Simulation summary

TPSS gives SrInVO4 in I4mm (at 5 GPa) (remark: doubtful: the average over energy may be far from the value at the Fermi level itself, and can even change the other way) a density of states within about 0.2 eV of the Fermi level of 0.359 states/eV per atom.
DFT-PBE predicts that CdZn₃O₄ in P4/mmm, No. 123 (remark: doubtful) has a density of states within about 0.2 eV of the Fermi level of 0.010 states/eV per atom.
DFT-r2SCAN predicts that SrPd2As2 in I4/mmm has a density of states within about 0.2 eV of the Fermi level of 0.379 states/eV per atom.
Experiment gives Ag (Fm-3m) a shear modulus of 30.3 GPa (293 K, isotropic aggregate), a Young's modulus of 78 GPa, a C11 of 124 GPa (single crystal, 300 K) and a C12 of 89.7 GPa (single crystal, 293 K, isothermal). optB88-vdW gives Ag in Fm-3m a density of states within about 0.2 eV of the Fermi level of 0.272 states/eV per atom, a mean Fermi velocity of 14.06 10⁵ m/s, a shear modulus (Hill average) of 27.58 GPa, a Young's modulus (Hill average) of 75.67 GPa, an elastic constant C11 of 118.0 GPa and an elastic constant C12 of 88.43 GPa.
DFT-PBE gives NbMoCo₆ in P6̄m2, No. 187 (2.5 GPa) a density of states within about 0.2 eV of the Fermi level of 0.953 states/eV per atom.
rev-vdW-DF2 gives NbTiN2 in P4/mmm (on the lattice of HfTiN2) a density of states within about 0.2 eV of the Fermi level of 0.500 states/eV per atom, a mean Fermi velocity of 7.379 10⁵ m/s, a shear modulus (Hill average) of 148.3 GPa, a Young's modulus (Hill average) of 372.4 GPa, an elastic constant C11 of 441.0 GPa and an elastic constant C12 of 205.2 GPa.
DFT (LDA) gives AlCu in Pm3̄m, No. 221 a density of states within about 0.2 eV of the Fermi level of 0.344 states/eV per atom.
PBE+D4 predicts that LiBSeTe in Pmm2, No. 25 has a density of states within about 0.2 eV of the Fermi level of 0.154 states/eV per atom and a mean Fermi velocity of 3.641 10⁵ m/s.
DFT-PBE predicts that TiN in Fm3̄m, No. 225 (at the lattice parameters of HfN) has a density of states within about 0.2 eV of the Fermi level of 0.577 states/eV per atom and a mean Fermi velocity of 5.527 10⁵ m/s.
r²SCAN+rVV10 predicts that Re2S3Se in P3m1 has a density of states within about 0.2 eV of the Fermi level of 0.931 states/eV per atom.
revTPSS gives SnGe₂Si₅ in P3m1, No. 156 a density of states within about 0.2 eV of the Fermi level of 0.132 states/eV per atom.
vdW-DF-C09 gives a two-dimensional structure of LuLaTe₆ (in-plane ε_xx = ε_yy = -0.75%) (remark: doubtful) a density of states within about 0.2 eV of the Fermi level of 0.250 states/eV per atom.
DFT (LDA) predicts that LaIr2 in Fd-3m (-1.2% uniaxial strain along [110]) has a density of states within about 0.2 eV of the Fermi level of 0.560 states/eV per atom.
DFT (LDA) gives Ge₂Al₂S₅ in P3̄m1, No. 164 a density of states within about 0.2 eV of the Fermi level of 0.030 states/eV per atom.
DFT-PBEsol predicts that CrRu₂Al in Fm3̄m, No. 225 (at the lattice parameters of CrFe₂Al) has a density of states within about 0.2 eV of the Fermi level of 0.600 states/eV per atom, a mean Fermi velocity of 2.751 10⁵ m/s, a spin polarisation near the Fermi level of 63.00 % and a largest spin moment on one atom of 0.746 μB.
DFT-PBE predicts that Ti₄PtSi₃ in Pm, No. 6 (+3% strain applied along the [001] axis) has a density of states within about 0.2 eV of the Fermi level of 0.823 states/eV per atom, an energy relative to the unstrained cell of 4.642 meV/atom and a uniaxial stress, positive in tension of 3.226 GPa.
rSCAN gives TaNbN2 in C2/m a density of states within about 0.2 eV of the Fermi level of 0.300 states/eV per atom.
r²SCAN+rVV10 predicts that TiMo₃N₄ in P2/m, No. 10 (under biaxial strain of +1.6% in the (001) plane) has a density of states within about 0.2 eV of the Fermi level of 0.441 states/eV per atom.
revPBE gives HfTaV₂Si₄ in Pmmm, No. 47 a density of states within about 0.2 eV of the Fermi level of 0.606 states/eV per atom.
DFT-PBE gives W₂AlN₃ in P6̄m2, No. 187 a density of states within about 0.2 eV of the Fermi level of 0.304 states/eV per atom.
DFT (LDA) predicts that AuCdSb in F4̄3m, No. 216 has a density of states within about 0.2 eV of the Fermi level of 0.262 states/eV per atom and a mean Fermi velocity of 9.491 10⁵ m/s.
DFT (LDA) gives a two-dimensional structure of WReO₆ (in-plane ε_xx = ε_yy = +1%) a density of states within about 0.2 eV of the Fermi level of 0.261 states/eV per atom.
DFT-PBE predicts that Ta₄N₅ in I4/m, No. 87 (biaxially strained by +2% in the (110) plane, cell otherwise fixed) has a density of states within about 0.2 eV of the Fermi level of 0.178 states/eV per atom.
DFT (LDA) gives Mn₃Fe₃SnGe in P6̄m2, No. 187 (5 GPa) a density of states within about 0.2 eV of the Fermi level of 0.904 states/eV per atom, a spin polarisation near the Fermi level of 13.61 % and a largest spin moment on one atom of 1.693 μB.
DFT-r2SCAN gives SmMn₂AlAs in I4mm, No. 107 a density of states within about 0.2 eV of the Fermi level of 1.411 states/eV per atom, a spin polarisation near the Fermi level of 36.07 % and a largest spin moment on one atom of 5.228 μB.
PW91 predicts that TiWAl6 in P4/mmm (-0.8% biaxial strain in the (001) plane) has a density of states within about 0.2 eV of the Fermi level of 0.335 states/eV per atom, an energy relative to the unstrained cell of 1.981 meV/atom and a mean in-plane stress, positive in tension of -2.512 GPa.
DFT-PBE gives CuTlO₂ in P4/mmm, No. 123 (12 GPa) a density of states within about 0.2 eV of the Fermi level of 0.321 states/eV per atom and a mean Fermi velocity of 5.498 10⁵ m/s.
DFT-PBEsol gives Ce₃Ga in Pm3̄m, No. 221 a density of states within about 0.2 eV of the Fermi level of 3.193 states/eV per atom and a mean Fermi velocity of 1.361 10⁵ m/s.
rev-vdW-DF2 gives VHf₂Se₆ in P3̄m1, No. 164 a density of states within about 0.2 eV of the Fermi level of 0.299 states/eV per atom, a spin polarisation near the Fermi level of 66.29 % and a largest spin moment on one atom of 1.274 μB.
rev-vdW-DF2 predicts that SnCdSeTe in Pm (on the lattice of SnGeSeTe) has a density of states within about 0.2 eV of the Fermi level of 0.211 states/eV per atom.
PW91 predicts that Cs2WCl6 in Fm-3m (on the lattice of Rb2WCl6) has a density of states within about 0.2 eV of the Fermi level of 1.204 states/eV per atom.
r²SCAN+rVV10 predicts that Ba2CdGeO5 in Pmm2 has a density of states within about 0.2 eV of the Fermi level of 0.148 states/eV per atom.